Calculated properties

Q: What does DFT-PBE give for Ga_Zn in BeZnO2 [No. 31] (with 25% gallium and -2% equibiaxial strain parallel to (001) in the ordered crystal's frame)?
A: The a-axis lattice constant is 2.878 angstrom, the b lattice parameter is 5.294 angstrom, the unit cell dimension c is 4.871 angstrom, the average bond length at the dopant site (4 nearest neighbors) is 1.945 angstrom and the change in cell volume per atom is 1.419 %.

Task: estimate the DFT-PBEsol result for a freestanding sheet of InSe.
Answer: a-axis lattice constant 3.996 angstrom, mean nearest-neighbour (NN) spacing 2.640 angstrom, height difference Δz between the highest and lowest atoms 5.340 angstrom and avg. distance from In to its 4 NNs 2.673 angstrom

Q: What does DFT-PBEsol give for As substituting for Si (site 1 of 5) in Ge3Si5 [Pm] (5% As)?
A: The a-axis lattice constant is 6.770 angstrom, the b lattice parameter is 3.915 angstrom, the unit cell dimension c is 6.762 angstrom, the average bond length at the dopant site (4 nearest neighbors) is 2.468 angstrom and the change in cell volume per atom is 0.288 %.

Task: estimate the PBE+D3(BJ) result for Cl_Se (site 2 of 5) in Hf3ZrSe5Te3 [No. 6] (1 in every 10 substituted).
Answer: a-axis lattice constant 6.504 angstrom, b lattice parameter 3.771 angstrom, unit cell dimension c 12.69 angstrom, average bond length at the dopant site (3 nearest neighbors) 2.688 angstrom and change in cell volume per atom -0.468 %

Q: What does DFT-PBEsol give for TiCoSb [No. 160] (-2% biaxial strain in the (111) plane, indexed on the ordered cell)?
A: The a-axis lattice constant is 4.031 angstrom and the unit cell dimension c is 10.26 angstrom.

Q: What does DFT-PBE give for Hf3ZrN4 [No. 44]?
A: The a-axis lattice constant is 3.164 angstrom, the b lattice parameter is 10.92 angstrom, the unit cell dimension c is 5.482 angstrom, the ρ is 11.97 g/cm³, the mean nearest-neighbour (NN) spacing is 2.271 angstrom and the shortest interatomic distance d_min is 2.267 angstrom.

Q: What does DFT-PBEsol give for 4H-Ge?
A: The a-axis lattice constant is 4.020 angstrom and the unit cell dimension c is 13.15 angstrom.
Measurements on Ge (P63/mmc) find a = 3.99, c = 13.107 Å (4-layer polytype, powder X-ray diffraction refinement).

Task: estimate the DFT-r2SCAN result for zinc-blende CdTe [F-43m].
Answer: a-axis lattice constant 6.563 angstrom
In the lab, it shows a = 6.482 Å (zinc blende).

Q: What does DFT-r2SCAN give for Hg_Ga in InGaAlAs3 [No. 156] (1 in every 4 substituted)?
A: The a-axis lattice constant is 4.123 angstrom, the unit cell dimension c is 10.19 angstrom, the average bond length at the dopant site (4 nearest neighbors) is 2.628 angstrom and the change in cell volume per atom is 1.612 %.

Task: estimate the DFT-PBEsol result for Ba2LaCu3O7 [No. 47].
Answer: a-axis lattice constant 3.863 angstrom, b lattice parameter 3.907 angstrom and unit cell dimension c 11.66 angstrom
In experiments on it, a = 3.923, c = 11.782 Å (La-123 structure, X-ray diffraction, on the paper's own axes).

Q: What does DFT-r2SCAN give for MgZnO2 [No. 160]?
A: The a-axis lattice constant is 3.228 angstrom and the unit cell dimension c is 15.71 angstrom.

Task: estimate the DFT-PBEsol result for polar orthorhombic ZrO2.
Answer: a-axis lattice constant 5.256 angstrom, b lattice parameter 5.050 angstrom and unit cell dimension c 5.070 angstrom
Measurements on it find a = 5.26, b = 5.068, c = 5.077 Å (diffraction, on the paper's own axes).

Task: estimate the DFT-r2SCAN result for Pd2Si [No. 225].
Answer: a-axis lattice constant 5.690 angstrom

Q: What does rev-vdW-DF2 give for WMoSeTe3 [P3m1]?
A: The a-axis lattice constant is 3.474 angstrom and the unit cell dimension c is 13.83 angstrom.

Task: estimate the DFT-PBEsol result for Li9Al4 [No. 2].
Answer: a-axis lattice constant 4.444 angstrom, b lattice parameter 5.334 angstrom and unit cell dimension c 9.542 angstrom

Task: estimate the DFT-PBEsol result for Pb_Sn (site 3 of 6) in AuCuSn2 [No. 156] (16.7% Pb doping).
Answer: a-axis lattice constant 4.255 angstrom, unit cell dimension c 15.80 angstrom, average bond length at the dopant site (6 nearest neighbors) 2.812 angstrom and change in cell volume per atom 1.616 %

Q: What does DFT-PBE give for SnSi4Ge5 [No. 8]?
A: The a-axis lattice constant is 13.41 angstrom, the b lattice parameter is 4.048 angstrom and the unit cell dimension c is 9.911 angstrom.

Task: estimate the DFT-PBE result for Ba_La in α-LaC2 (1 in every 8 substituted).
Answer: a-axis lattice constant 3.992 angstrom, unit cell dimension c 6.641 angstrom, average bond length at the dopant site (10 nearest neighbors) 2.942 angstrom and change in cell volume per atom 3.252 %

Task: estimate the DFT-PBEsol result for Y3Sc2InN6 [Cm].
Answer: a-axis lattice constant 14.62 angstrom, b lattice parameter 3.322 angstrom, unit cell dimension c 6.595 angstrom, ρ 5.910 g/cm³, mean nearest-neighbour (NN) spacing 2.292 angstrom and conventional unit cell angle β 102.9 deg

Q: What does DFT-PBE give for Cd_Ga (site 1 of 2) in Sc3Ga2AlN6 [No. 156] (1 in every 6 substituted)?
A: The a-axis lattice constant is 3.384 angstrom, the unit cell dimension c is 16.05 angstrom, the average bond length at the dopant site (4 nearest neighbors) is 2.276 angstrom and the change in cell volume per atom is 1.907 %.

Task: estimate the DFT-r2SCAN result for C_O (4-fold site) in KNb4O5F [No. 123] (1 in every 15 substituted).
Answer: a-axis lattice constant 4.162 angstrom, unit cell dimension c 8.402 angstrom, average bond length at the dopant site (4 nearest neighbors) 2.060 angstrom and change in cell volume per atom 0.359 %

Q: What does DFT-PBE give for a freestanding sheet of GaTe?
A: The a-axis lattice constant is 4.127 angstrom, the mean nearest-neighbour (NN) spacing is 2.589 angstrom, the height difference Δz between the highest and lowest atoms is 5.026 angstrom and the avg. distance from Te to its 3 NNs is 2.703 angstrom.

Q: What does rev-vdW-DF2 give for Fe_Mo in NbMoSe2Te2 [No. 156] (1 in every 4 substituted)?
A: The a-axis lattice constant is 3.496 angstrom, the unit cell dimension c is 13.32 angstrom, the average bond length at the dopant site (6 nearest neighbors) is 2.569 angstrom and the change in cell volume per atom is -0.860 %.

Q: What does DFT-r2SCAN give for Sn_In in In4Sb3As [No. 215] (25% Sn doping)?
A: The a-axis lattice constant is 6.515 angstrom, the average bond length at the dopant site (4 nearest neighbors) is 2.854 angstrom and the change in cell volume per atom is 3.027 %.

Task: estimate the PBE+D3(BJ) result for HfGe2TiO8 [No. 25].
Answer: a-axis lattice constant 3.069 angstrom, b lattice parameter 3.681 angstrom and unit cell dimension c 11.88 angstrom

Task: estimate the PBE+D3(BJ) result for In8Te2Se3S3 [No. 156].
Answer: a-axis lattice constant 4.057 angstrom, unit cell dimension c 33.04 angstrom, ρ 5.314 g/cm³, mean nearest-neighbour (NN) spacing 2.665 angstrom and avg. distance from In to its 4 NNs 2.699 angstrom

Task: estimate the PBE+D3(BJ) result for SrBi2O4 [No. 12].
Answer: a-axis lattice constant 19.18 angstrom, b lattice parameter 4.366 angstrom, unit cell dimension c 6.041 angstrom, ρ 7.492 g/cm³, mean nearest-neighbour (NN) spacing 2.150 angstrom and conventional unit cell angle β 93.78 deg
Measurements on SrBi2O4 (C2/m) find a = 19.301, b = 4.356, c = 6.105 Å (X-ray powder diffraction, on the paper's own axes) and a density of 7.392 g/cm³ (from XRD lattice parameters).

Task: estimate the DFT-PBE result for Al2AsSb [No. 160].
Answer: a-axis lattice constant 4.227 angstrom, unit cell dimension c 20.75 angstrom, ρ 3.890 g/cm³, mean nearest-neighbour (NN) spacing 2.541 angstrom and shortest interatomic distance d_min 2.489 angstrom

Task: estimate the DFT-PBEsol result for P_Se in ullmannite-type PdSbSe (1 in every 8 substituted).
Answer: a-axis lattice constant 6.283 angstrom, average bond length at the dopant site (4 nearest neighbors) 2.497 angstrom and change in cell volume per atom -1.371 %

Task: estimate the DFT-PBE result for LuYTa2O8 [No. 3].
Answer: a-axis lattice constant 5.120 angstrom, b lattice parameter 5.568 angstrom and unit cell dimension c 5.302 angstrom

Q: What does DFT-PBEsol give for WCr2P3 [No. 187]?
A: The a-axis lattice constant is 3.111 angstrom and the unit cell dimension c is 9.100 angstrom.

Task: estimate the DFT-PBEsol result for Ge_Al in fluorite-type PtAl2 [No. 225] (1 in every 16 substituted).
Answer: a-axis lattice constant 5.896 angstrom, average bond length at the dopant site (4 nearest neighbors) 2.549 angstrom and change in cell volume per atom 0.026 %